Calculated properties

compound & space group & case & theory & remark & result & measured \\
\hline
Si$_4$Ge$_3$C & P$\bar{4}$3m & - & GFN1-xTB (tight binding) & - & DOS near E$_F$ (about ±0.2 eV) 0.124 states/eV per atom & - \\
IrO2 & P42/mnm & -4.5% biaxial strain in the (001) plane, other dimensions held & GGA-PBE & - & DOS near E$_F$ (about ±0.2 eV) 0.436 states/eV per atom; total energy per atom referenced to zero strain 88.91 meV per atom; mean in-plane stress (negative in compression) -31.70 GPa & - \\
CeIr5 & P6/mmm & - & r2SCAN+SOC & - & DOS near E$_F$ (about ±0.2 eV) 1.226 states/eV per atom & - \\
NiFe2 & P-3m1 & on the lattice of NiAl2 & GGA-PBEsol & - & DOS near E$_F$ (about ±0.2 eV) 1.272 states/eV per atom; Fermi-surface average of v$_F$ 2.293 10⁵ m/s; spin polarisation of the electronic states near the Fermi level -74.50 %; maximum spin magnetic moment on a single atom 2.839 μ_B & - \\
WTiHfSi$_6$ & P2 & - & GGA-PBEsol & - & DOS near E$_F$ (about ±0.2 eV) 0.248 states/eV per atom & - \\
CoMo$_2$ & Fm$\bar{3}$m & P = 6 GPa & GGA-PBE & - & DOS near E$_F$ (about ±0.2 eV) 1.222 states/eV per atom & - \\
NbSiAs & P4/nmm & - & BLYP & - & DOS near E$_F$ (about ±0.2 eV) 0.239 states/eV per atom & - \\
B2 CoFe & - & - & GGA-PBE & doubtful & DOS near E$_F$ (about ±0.2 eV) 0.719 states/eV per atom & - \\
BaMn2Sb2 & I4/mmm & - & SCAN & not the ground state & DOS near E$_F$ (about ±0.2 eV) 0.696 states/eV per atom; spin polarisation of the electronic states near the Fermi level -39.05 %; maximum spin magnetic moment on a single atom 3.887 μ_B & ordered moment = 3.83 μB (for Mn, at 6 K, by neutron diffraction, on a single crystal) \\
WNbAs₂P₂ & Cm, no. 8 & +1.5% uniaxial deformation along [001] & r2SCAN meta-GGA & - & DOS near E$_F$ (about ±0.2 eV) 0.444 states/eV per atom; total energy per atom referenced to zero strain 2.253 meV per atom; uniaxial stress (+ tensile, − compressive) 2.994 GPa & - \\
hcp Nb & P63/mmc & - & TPSS & - & DOS near E$_F$ (about ±0.2 eV) 1.377 states/eV per atom & - \\
PbSnSe3 & - & sheet, +2.4% uniaxial strain in its plane, at right angles to a shortest lattice vector & r2SCAN+rVV10 & - & DOS near E$_F$ (about ±0.2 eV) 0.343 states/eV per atom & - \\
TiHf2ZrSi4 & Pmmm & - & GGA-PBEsol & - & DOS near E$_F$ (about ±0.2 eV) 0.477 states/eV per atom & - \\
Ga2NAs & P3m1 & on the lattice of Ga2NP & GGA-PBE & - & DOS near E$_F$ (about ±0.2 eV) 0.118 states/eV per atom & - \\
Pd$_3$Fe$_2$Mn & P4/mmm & [001], [100] shear strain component = +1.5% & GGA-PBE & - & DOS near E$_F$ (about ±0.2 eV) 0.724 states/eV per atom; spin polarisation of the electronic states near the Fermi level -61.33 %; maximum spin magnetic moment on a single atom 3.799 μ_B; total energy per atom referenced to zero strain 0.873 meV per atom; shear stress 1.321 GPa & - \\
VTaS$_5$ & Pmm2 & [100], [010] shear strain component = +1.5% & PBE+D3(BJ) & - & DOS near E$_F$ (about ±0.2 eV) 0.269 states/eV per atom; total energy per atom referenced to zero strain 0.325 meV per atom; shear stress 0.292 GPa & - \\
AlPtW$_3$Nb$_3$ & R3 & - & WC & - & DOS near E$_F$ (about ±0.2 eV) 1.171 states/eV per atom & - \\
CoNiTe2 & P-3m1 & -1% uniaxial strain along [0001] & GGA-PBE & - & DOS near E$_F$ (about ±0.2 eV) 0.776 states/eV per atom; Fermi-surface average of v$_F$ 3.387 10⁵ m/s; total energy per atom referenced to zero strain 0.652 meV per atom; uniaxial stress (+ tensile, − compressive) -1.233 GPa & - \\
Pt3PdGeSi3 & Pm & -1% biaxial strain in the (100) plane & GGA-PBE & - & DOS near E$_F$ (about ±0.2 eV) 0.248 states/eV per atom; total energy per atom referenced to zero strain 2.318 meV per atom; mean in-plane stress (negative in compression) -2.409 GPa & - \\
WGeSi & I4mm & (001) biaxial strain, ε = +1% & GGA-PBE & - & DOS near E$_F$ (about ±0.2 eV) 0.166 states/eV per atom; Fermi-surface average of v$_F$ 4.706 10⁵ m/s; total energy per atom referenced to zero strain 3.866 meV per atom; mean in-plane stress (negative in compression) 4.309 GPa & - \\
PtNbS$_4$ & C2/m & - & PBE+D3(BJ) & - & DOS near E$_F$ (about ±0.2 eV) 0.614 states/eV per atom & - \\
SrEuCuO4 & I4mm & - & r2SCAN meta-GGA & - & DOS near E$_F$ (about ±0.2 eV) 0.915 states/eV per atom; spin polarisation of the electronic states near the Fermi level 75.83 %; maximum spin magnetic moment on a single atom 6.158 μ_B & - \\
GaAuNBr & R3m & - & rSCAN & - & DOS near E$_F$ (about ±0.2 eV) 0.317 states/eV per atom & - \\
NiCu2AuSn2 & I4mm & - & GGA-PBE & - & DOS near E$_F$ (about ±0.2 eV) 0.360 states/eV per atom & - \\